Computed values

| formula | space group | system | theory | result | lab value |
|---|---|---|---|---|---|
| trigonal Al$_{2}$ScN$_{3}$ | P3m1 | - | DFT (PBEsol) | length of lattice vector a 3.193 Å; c 7.953 Å; density ρ 3.333 g/cm^3; average nearest-neighbor distance 1.925 Å; smallest first-neighbour distance of nitrogen 1.892 Å; longest N bond length in the first coordination shell 2.130 Å | - |
| monoclinic PtSnS$_{4}$ | C2/m | biaxially strained by -1% in the (100) plane | PBE+D3(BJ) | length of lattice vector a 12.58 Å; cell parameter along the b axis 3.579 Å; c 6.194 Å; density ρ 6.022 g/cm^3; average nearest-neighbor distance 2.421 Å; smallest first-neighbour distance of sulfur 2.390 Å | - |
| orthorhombic Ti$_{2}$NbHf$_{2}$C$_{5}$ | Imm2 | biaxially strained by -1% in the (001) plane | r2SCAN meta-GGA | length of lattice vector a 3.143 Å; cell parameter along the b axis 4.451 Å; c 15.93 Å; density ρ 9.026 g/cm^3; average nearest-neighbor distance 2.202 Å; smallest first-neighbour distance of carbon 2.167 Å | - |
| rhombohedral Co$_{3}$RuSi$_{4}$ | R3 | biaxially strained by +1% in the (0001) plane | DFT (PBE) | length of lattice vector a 6.446 Å; c 7.809 Å; density ρ 6.917 g/cm^3; average nearest-neighbor distance 2.326 Å; smallest first-neighbour distance of cobalt 2.303 Å; longest Co bond length in the first coordination shell 2.828 Å | - |
| orthorhombic PdSeS | Pca2$_{1}$ | biaxially strained by +0.8% in the (001) plane | rev-vdW-DF2 | length of lattice vector a 5.818 Å; cell parameter along the b axis 5.722 Å; c 7.170 Å; density ρ 6.051 g/cm^3; average nearest-neighbor distance 2.301 Å; smallest first-neighbour distance of selenium 2.266 Å | - |
| CaCu5-type lanthanum pentanickel | - | biaxially strained by -0.8% in the (0001) plane | DFT (PBEsol) | length of lattice vector a 4.877 Å; c 3.943 Å; density ρ 8.839 g/cm^3; average nearest-neighbor distance 2.488 Å; smallest first-neighbour distance of nickel 2.423 Å; longest Ni bond length in the first coordination shell 2.439 Å | unstrained LaNi5 (P6/mmm): a = 5.017, c = 3.986 Å (polycrystal), density 8.3 g/cm³ |
| α-Ti$_{3}$C$_{2}$Si | - | biaxially strained by +1.5% in the (11$\bar{2}$0) plane | DFT (PBE) | length of lattice vector a 3.102 Å; c 17.99 Å; density ρ 4.383 g/cm^3; average nearest-neighbor distance 2.219 Å; smallest first-neighbour distance of carbon 2.094 Å; longest C bond length in the first coordination shell 2.219 Å | unstrained Ti3C2Si (312 MAX phase, P63/mmc): a = 3.067, c = 17.671 Å; unstrained Ti3C2Si (P63/mmc): density 4.51 g/cm³ (theoretical (fully dense)) |
| alpha-tungsten diphosphide | - | biaxially strained by +2% in the (100) plane | DFT (PBEsol) | length of lattice vector a 8.432 Å; cell parameter along the b axis 3.212 Å; c 7.602 Å; density ρ 9.162 g/cm^3; average nearest-neighbor distance 2.391 Å; smallest first-neighbour distance of phosphorus 2.192 Å | WP2 (alpha, monoclinic OsGe2-type, C2/m): a = 8.49, b = 3.162, c = 7.456 Å (single crystal, single-crystal X-ray diffraction, on the paper's own axes); unstrained WP2 (α, C2/m): density 9.3 g/cm³ |
| trigonal InAgBr$_{2}$ | P$\bar{3}$m1 | biaxially strained by +4.5% in the (0001) plane | DFT (PBE) | length of lattice vector a 4.516 Å; c 7.127 Å; density ρ 5.045 g/cm^3; average nearest-neighbor distance 3.079 Å; smallest first-neighbour distance of bromine 2.989 Å; longest Br bond length in the first coordination shell 2.989 Å | - |
| monoclinic Ni$_{2}$PdPtSi$_{4}$ | Pm | - | DFT (PBEsol) | length of lattice vector a 5.343 Å; cell parameter along the b axis 3.428 Å; c 5.787 Å; density ρ 8.322 g/cm^3; average nearest-neighbor distance 2.320 Å; lattice parameter β (conventional cell) 90.05 deg | - |
| orthorhombic MnOTe | Imm2 | - | DFT (PBEsol) | length of lattice vector a 6.878 Å; cell parameter along the b axis 6.881 Å; c 9.574 Å; density ρ 5.821 g/cm^3; average nearest-neighbor distance 2.161 Å; smallest first-neighbour distance of tellurium 2.670 Å | MnOTe (phase not stated): density 5.08 g/cm³ (powder) |
| orthorhombic CuMg$_{2}$ | Fddd | -1% [010] uniaxial strain | r2SCAN meta-GGA | length of lattice vector a 5.227 Å; cell parameter along the b axis 8.859 Å; c 18.22 Å; density ρ 3.531 g/cm^3; average nearest-neighbor distance 2.650 Å; smallest first-neighbour distance of magnesium 2.673 Å | CuMg2 (Fddd): a = 5.29, c = 18.33 Å (on the paper's own axes) |
| 1T-hafnium disulfide | P$\bar{3}$m1 | -1% [1$\bar{1}$00] uniaxial strain | PBE+D3(BJ) | length of lattice vector a 3.573 Å; c 5.764 Å; density ρ 6.284 g/cm^3; average nearest-neighbor distance 2.528 Å; smallest first-neighbour distance of hafnium 2.528 Å; longest Hf bond length in the first coordination shell 2.535 Å | unstrained HfS2 (CdI2 type, P-3m1): a = 3.635 Å; unstrained HfS2 (P-3m1): density 6.18 g/cm³ (pycnometry) |
| rhombohedral Nb$_{3}$Ta$_{3}$Ge$_{2}$ | R32 | +1.5% [0001] uniaxial strain | DFT (PBEsol) | length of lattice vector a 7.188 Å; c 8.985 Å; density ρ 11.98 g/cm^3; average nearest-neighbor distance 2.633 Å; smallest first-neighbour distance of niobium 2.559 Å; longest Nb bond length in the first coordination shell 3.173 Å | - |
| rhombohedral CdPbSe$_{2}$ | R3m | - | rev-vdW-DF2 | length of lattice vector a 4.237 Å; c 23.42 Å; density ρ 6.534 g/cm^3; average nearest-neighbor distance 2.724 Å | - |
| SnSi3C2Ge2 | Cm | +1% uniaxial strain along [001] | DFT (PBEsol) | length of lattice vector a 11.88 Å; cell parameter along the b axis 3.563 Å; c 6.376 Å; density ρ 4.633 g/cm^3; average nearest-neighbor distance 2.070 Å; smallest first-neighbour distance of carbon 1.876 Å | - |